Computed values

Crystal & Symmetry & System & Method & Remark & Result & experimental value \\
\hline
wurtzite indium(III) arsenide & - & - & DFT (PBE) & - & V/N 29.4 A^3/atom & InAs (F-43m): volume = 27.79 Å³/atom (diffraction) \\
C4PdPtRb4 & C2/m & - & CHGNet 0.3.0 (machine-learned potential) & - & V/N 27.0 A^3/atom & - \\
Pb3Se2Sn2Te3 & I4mm & -3% uniaxial deformation along [110] & DFT (PBE) & doubtful: the gap is so narrow that the bands may be inverted & hole effective mass (harmonic mean over directions) 0.221 m_0 & - \\
O6Pb2SnTi & Pmm2 & (001) plane strained biaxially by -0.75% & DFT-LDA & doubtful & effective mass of electrons 0.70 m_0 & - \\
Si3GeSn2 & Imm2 & -2% biaxial strain in the (001) plane & r2SCAN meta-GGA & - & V/N 24.3 A^3/atom & - \\
Ga2PAs & P3m1 & - & PET-MAD-S 1.6 (machine-learned potential) & - & C44 36.83 GPa; Poisson's ratio νH in the Hill approximation 0.239; Vickers hardness (empirical model) 6.754 GPa; vL (polycrystal) 5.245 km s⁻¹; S-wave velocity of the polycrystalline material 3.073 km s⁻¹; elastic Debye temperature θD 364.8 K & - \\
cubic calcium hafnium oxide & - & external pressure of 6 GPa & rVV10 & - & calculated Eg 3.71 eV & - \\
HfN (hafnium mononitride) & P63/mmc & starting from the P63/mmc structure & r²SCAN+rVV10 & - & density of states N(E) averaged over approximately EF ± 0.2 eV 0.251 states/eV per atom; ⟨vF⟩ 5.135 10⁵ m/s & - \\
GeO8SiZr2 & Cmm2 & ordered Cmm2 structure with 60% unlike-atom pairs & MACE-MPA-0 (machine-learned potential) & - & V/N 11.0 A^3/atom & - \\
C5Si3 & - & two-dimensional structure, biaxially strained in plane by -1.6% & DFT-LDA & - & total energy per atom referenced to zero strain 9.746 meV atom⁻¹; average in-plane stress (tensile positive) -5.284 N/m & - \\
Ti7NiSi8 & Pm & +2.4% biaxial strain in the (001) plane & r2SCAN meta-GGA & - & longest center-to-vertex distance in the Ti coordination polyhedron 2.778 Å; strain perpendicular to the (001) plane -2.184 % & - \\
AgAl2Cu & P-6m2 & (10-10) plane strained biaxially by +3% & DFT (PBEsol) & - & V/N 15.3 A^3/atom & - \\